Q: What does rev-vdW-DF2 give for InB4As5 (R3m, rhombohedral)?
A: The cell volume per atom is 16.8 A^3/atom.

Q: What does PBE give for SiTa (I-4m2)?
A: The DOS within ~0.2 eV of EF is 0.517 states/eV per atom and the average band velocity magnitude at EF is 6.330 10⁵ m/s.

Task: estimate the r2SCAN result for SnSi3 (P3m1) (at 2 GPa).
Answer: cell volume per atom 23.0 A^3/atom

Task: estimate the PBE+D3(BJ) result for SbSI (Pnma, orthorhombic).
Answer: first-shell I bond distance (max.) 3.120 Å

Task: estimate the GFN1-xTB (tight binding) result for Si4CGe3 (Amm2) (+1.6% uniaxial strain along [010]).
Answer: DOS within ~0.2 eV of EF 0.158 states/eV per atom, energy relative to the unstrained structure 1.854 meV atom⁻¹ and uniaxial normal stress (compression negative) 1.887 GPa

Task: estimate the PBE result for alpha-Sn.
Answer: cell volume per atom 36.8 A^3/atom
When Sn (Fd-3m) is measured, the volume is 34.19 Å³/atom (diffraction).

Task: estimate the SevenNet-0 (machine-learned potential) result for Mg2TiGeO6 (R3, rhombohedral).
Answer: ΔEf -2.56 eV per atom

Task: estimate the PBEsol result for Ga3SbBi2 (P3m1) (on the lattice of In3SbBi2).
Answer: average nearest-neighbour interatomic distance 2.849 Å and average of the 4 shortest interatomic distances from the Ga site 2.872 Å

Task: estimate the PBEsol result for Al2O3 (Pna21) (+2% biaxial strain in the (001) plane).
Answer: harmonic average of the effective mass of holes over crystal directions 1.339 m₀, energy relative to the unstrained structure 9.368 meV atom⁻¹ and average of the two in-plane principal stresses (tension taken as positive) 8.126 GPa

Q: What does vdW-DF2 give for In3AlN3Sb (Pm, monoclinic) (remark: doubtful: it includes the strain energy of another functional's geometry)?
A: The ΔEf is -0.09 eV per atom.

Task: estimate the PET-OMAD-S (machine-learned potential) result for ScBN2 (P4/mmm).
Answer: bulk modulus B0 233 GPa

Q: What does LDA give for HfAsI (P3m1, trigonal) ((0001) plane strained biaxially by -2%)?
A: The calculated minimum direct band gap is 1.461 eV.